Computed values

At the GGA-PBEsol level, rock-salt BaTe in Fm-3m (-1.2% uniaxial strain along [001]) shows a theoretical band gap of 1.55 eV.

At the GGA-PBEsol level, ScGaAl2N4 in Cm (at 10 GPa) shows a theoretical band gap of 3.17 eV.

According to HSE06@PBE, LaBiAl2O6 in R32 has a theoretical band gap of 3.91 eV.

According to GGA-PBE, skutterudite CeRu4P12 (remark: doubtful: the gap is so narrow that the bands may be crossed or inverted) has a theoretical band gap of 0.11 eV. When CeRu4P12 (Im-3) is measured, the band gap is 0.08 eV (filled skutterudite, NMR).

At the HSEsol level, ordered Ga0.2Sc0.6Al0.2N in Cm shows a theoretical band gap of 1.86 eV.

At the AM05 level, SrCd2Sb2 in P-3m1 shows a theoretical band gap of 0.00 eV.

At the mBJ level, LiAlO2 in P41212 shows a theoretical band gap of 6.93 eV.

According to optB88-vdW, InGaN2 in Pmc21 (-0.5% uniaxial strain along [001]) has a theoretical band gap of 0.42 eV. Experimentally, In0.5Ga0.5N (alloy, wurtzite, P63mc) has a band gap of 1.75 eV (film, 295 K, optical absorption).

At the HSE level, an atomically thin sheet of ordered W0.5Mo0.5S2 (+1% uniaxial strain in its plane, at right angles to a shortest lattice vector) shows a theoretical band gap of 2.31 eV.

At the RPBE level, Sc2InN3 in I4/mmm shows a theoretical band gap of 0.62 eV.

According to GGA-PBE, Si5C3Ge2 in I-4m2 (at 1.5 GPa) has a theoretical band gap of 0.00 eV.

At the TASK level, Ag2CeAs2 in P-3m1 (-1.5% biaxial strain in the (10-10) plane) shows a theoretical band gap of 0.60 eV.